Computed values

| Crystal | Space group | Theory | Remark | Formation energy [eV per atom] | measured |
|---|---|---|---|---|---|
| Co2Al5 | P63/mmc | SCAN | doubtful: it includes the strain energy of another functional's geometry | -0.48 | formation enthalpy = -290 kJ/mol (experimental value quoted from de Boer et al.) |